rhombohedral samarium; DFT-HSE06 (remark: perhaps far from converged in the k-mesh); Debye temperature: 184 K; vs observed: Debye temperature = 147 K (calorimetric)
chiolite (Na$_{5}$Al$_{3}$F$_{14}$); r2SCAN0; formation energy: -3.62 eV per atom; vs observed: formation enthalpy = -7580 kJ/mol (298 K, thermochemical tables)